Computed values

Crystal; Space group; Case; Theory; Remark; Atomic volume [Å^3/atom]; lab value
SrLi2SiTe4; P-421m; -; DFT-PBEsol; -; 31.0; -
LaCoH6; R-3m; -; DFT-PBEsol; -; 8.0; -
TiRhCoZn; F-43m; -; DFT (r2SCAN); -; 12.9; -
W3TaS5Se3; Cm; -; rev-vdW-DF2; -; 19.3; -
GeH3Cl; Cmc2_1; -; PET-OMat-S+D3(BJ) (machine-learned potential); -; 15.8; -
CdZn3O4; R-3m; -2% biaxial strain in the (0001) plane; DFT (r2SCAN); -; 10.3; -
Pd2FeSe2; Ibam; -2.4% axial strain in the [010] direction; DFT (r2SCAN); doubtful; 16.6; -
ZnSiO3; R3c; -; hybrid DFT (HSE06); -; 8.4; ZnSiO3 (C2/c): volume = 11.05 Å³/atom (diffraction)
LiAlSe2; Pmm2; -; hybrid DFT (HSE06); -; 22.8; -
TaNb2Co8Al; R3m; -; DFT-PBEsol; -; 12.0; -
Cu6MnTiSc4; P-3m1; -; DFT-PBEsol; -; 15.1; -
Mg2Si; Fm-3m; -; DFT (r2SCAN); -; 21.1; volume = 21.34 Å³/atom (diffraction)
NbTi3Si2; Cmmm; -; PET-OMat-S (machine-learned potential); -; 15.9; -
ZnO; R3m; -2% biaxial strain in the (10-10) plane; DFT (r2SCAN); -; 11.7; unstrained ZnO (P63mc): volume = 11.80 Å³/atom (diffraction)
NiZrGe; P4/nmm; at p = 5 GPa; PET-OMAD-S (machine-learned potential); -; 15.0; -
RuCs2Cl5Br; I4mm; +1.5% axial strain in the [100] direction; DFT-PBEsol; -; 29.6; -
V2S3; R-3c; -; DFT (r2SCAN); -; 15.6; -
Al4Ni3Rh; P4/mmm; -; AM05; -; 12.2; -
Ta5Cu; P4/mmm; -; SevenNet-l3i5 (machine-learned potential); -; 17.3; -
BiGaInCoLa; P1; -; PET-OMat-S (machine-learned potential); -; 25.2; -
C4H8I4Sn; P-42_1c; biaxially strained by +1% in the (110) plane; MACE-MPA-0+D3(BJ) (machine-learned potential); doubtful: it relaxed to a cell whose proportions differ from the given one's by over 8%; 18.6; unstrained C4H8I4Sn (P-421c): volume = 19.25 Å³/atom (298 K, diffraction)
Sn2CuPd3Sb6; R-3; -; BEEF-vdW; -; 24.3; -
VTi3C2P2; P-6m2; P-6m2-ordered, unlike-pair fraction 20%; PET-OMat-S (machine-learned potential); -; 12.2; -
TaTi3Si4C8; R3m; -; hybrid DFT (HSE06); -; 11.8; -
InAu6Sr2; Fm-3m; -; DFT (r2SCAN); -; 23.9; -
Mg2Hg4SeTe5; Cm; -; DFT (r2SCAN); -; 33.7; -
MoW2S2Se2Te2; P3m1; biaxially strained by +3% in the (0001) plane; rev-vdW-DF2; -; 22.8; -
Mo2NbSe2Te4; P3m1; -; rVV10; -; 26.0; -
MgNi2Ga; Pm-3m; -; SOGGA; -; 12.6; -
Sn2NiCuAg4; Pm; -0.5% axial strain in the [100] direction; DFT-PBEsol; -; 16.5; -
MgSnPBi; I2_12_12_1; -; hybrid DFT (HSE06); -; 30.2; -
VCr2CdO6; R3; +3% axial strain in the [11-20] direction; DFT (r2SCAN); -; 10.5; -